First-principles data

optB86b-vdW gives B2 ZrIr a spin moment at the Ir site of 0.00 μB.

PBE+D3 gives cubic Laves phase LaRh2 a net magnetization of 0.00 μB/atom.

HSE06 predicts that cubic RhSb3 (Im-3) (using the r²SCAN-relaxed structure) has a calculated smallest direct gap of 0.13 eV.

PBEsol gives monoclinic TiS3 (P21/m) a calculated energy band gap of 0.14 eV. Experimentally, it has a band gap of 1.3 eV.

HSE06 gives rhombohedral Ni3S2 a Debye characteristic temperature of 451 K.

LAK predicts that grossite (CaAl4O7) has an a-axis lattice constant of 12.862 angstrom, a b-axis lattice constant of 8.890 angstrom, a cell parameter along the c axis of 5.473 angstrom and a unit cell parameter beta of 106.01 degrees. Experiment gives CaAl4O7 (C2/c) a = 12.894, b = 8.89, c = 5.449 Å (powder, X-ray diffraction, on the paper's own axes).

BEEF-vdW predicts that tetragonal ThOSe (P4/nmm) has a V/N of 19.6 Å³/atom. In experiments on it, the volume is 18.88 Å³/atom (100 K, diffraction).

HSEsol predicts that 9R-BaRuO3 (R-3m) has a calculated smallest direct gap of 1.49 eV.

PET-OMATPES (a learned potential that was trained on r2SCAN), at its own relaxed structure and not DFT's gives D022 VAl3 an E_f of -0.35 eV per atom. When it is measured, the formation enthalpy is -111 kJ/mol (at 298 K, by calorimetry).

AM05 predicts that magnetite (Fe3O4) has a rigidity modulus μ of the isotropic aggregate of 57.2 GPa, an E_iso of 155 GPa, an isotropic Poisson ratio ν of 0.355, a c11 of 243 GPa, a c12 of 145 GPa and a c13 of 145 GPa. In experiments on it, the shear modulus is 55.5 GPa (ultrasonic interferometry in a multi-anvil press), the Young's modulus is 230 GPa (cubic, polycrystal, 293 K), the Poisson's ratio is 0.26 (magnetite, isotropic polycrystalline average), the C11 is 275 GPa (magnetite, spinel, single crystal, 298 K) and the C12 is 106 GPa (magnetite, single crystal, 298 K).

PBE+U gives shandite-type Co3Sn2S2 a net magnetization of 0.44 μB/atom. When it is measured, the saturation moment per atom is 0.1329 μB (shandite, magnetometry).

B3LYP predicts that orthoferrite YbFeO3 (Pnma) has an a-axis lattice constant of 5.591 angstrom, a b-axis lattice constant of 7.670 angstrom and a cell parameter along the c axis of 5.273 angstrom. Experimentally, it has a = 5.557, b = 7.57, c = 5.233 Å (diffraction, on the paper's own axes).

revPBE gives 1T-VSe2 (P-3m1) (remark: from a calculation that gave no moduli) a c11 of 65.7 GPa, a c12 of 13.6 GPa, a c13 of 0.1 GPa, a c33 of 0.3 GPa, a c44 of 0.0 GPa and a c66 of 29.1 GPa.

PBE+D3 predicts that tetragonal PtHg2 (P4/mmm) has an E_f of -0.03 eV per atom. In the lab, it shows a formation enthalpy of -5.5 kcal/mol.

PET-OMATPES (a learned potential that was trained on r2SCAN), at its own relaxed structure and not DFT's predicts that alpha-WCl6 has a V/N of 27.7 Å³/atom. Experiment gives it a volume of 25.50 Å³/atom (diffraction).

AM05 gives orthorhombic LuFeO3 (remark: in its own antiferromagnetic order) a net magnetization of 0.00 μB/atom. Experimentally, it has a saturation moment per atom of 0.0108 μB (orthoferrite, in a saturating field, weak ferromagnetic moment of canted antiferromagnet).

PBE+D3 gives α-GeTe (R3m) (remark: D3 may have made this false) an E_f of -0.12 eV per atom. Experimentally, it has a formation enthalpy of -7.8 kcal/mol, or -0.169 eV/atom (298 K).

r²SCAN predicts that hexagonal BaV6O11 (P63/mmc) has a net magnetization of 0.56 μB/atom.

B3LYP gives rhombohedral CsIO3 (R3m) an a-axis lattice constant of 6.783 angstrom and a cell parameter along the c axis of 8.507 angstrom. When it is measured, a = 6.605 Å.

r2SCAN+D4 gives Heusler Mn2VGa a net magnetization of 1.10 μB/atom. In experiments on it, the saturation moment per atom is 0.47 μB (polycrystal, 5 K, magnetometry).

r2SCAN0 gives monoclinic Mo2S3 (P21/m) an E_f of -0.82 eV per atom. Measurements on it find a formation enthalpy of -410.2 kJ/mol (298 K).

HSEsol gives antifluorite Na2S (Fm-3m) a V/N of 22.6 Å³/atom. In the lab, Na2S (Fm-3m) shows a volume of 23.39 Å³/atom (diffraction).

PBE gives tetragonal OsO2 (P42/mnm) a spin moment at the Os site of 0.00 μB.

r²SCAN predicts that Co2SiO4 (Pnma) has a c33 of 308 GPa, a c44 of 67.3 GPa and a c66 of 51.1 GPa.

r2SCAN+D4 gives CuSO4 (Pnma) a V/N of 11.2 Å³/atom. In the lab, it shows a volume of 11.27 Å³/atom (100 K, diffraction).

rev-vdW-DF2 gives orthorhombic NaBF4 an a-axis lattice constant of 6.832 angstrom, a b-axis lattice constant of 6.170 angstrom and a cell parameter along the c axis of 6.837 angstrom. In experiments on it, a = 6.837, b = 6.262, c = 6.792 Å (diffraction, on the paper's own axes).

OFR2 gives TaMn2 (P63/mmc) a V/N of 12.9 Å³/atom. In the lab, TaMn2 (P63/mmc) shows a volume of 13.26 Å³/atom (diffraction).

r2SCAN0 gives KLuW2O8 (C2/c) a Debye characteristic temperature of 325 K. Experimentally, it has a Debye temperature of 303 K (calorimetric, T^3 term of the low-temperature heat capacity).

revPBE+D3 predicts that rhombohedral Sn4As3 (R-3m) has an E_f of -0.09 eV per atom.

revPBE predicts that Ho-211 (BaHo2CuO5) has a high-frequency dielectric constant ε∞ of 6.24.

HSEsol gives monoclinic KSb5S8 (Pc) a V/N of 25.4 Å³/atom.

B3LYP predicts that C15 NbCo2 (Fd-3m) has an E_f of 0.02 eV per atom. In the lab, it shows a formation enthalpy of -13.7 kcal/mol (298 K).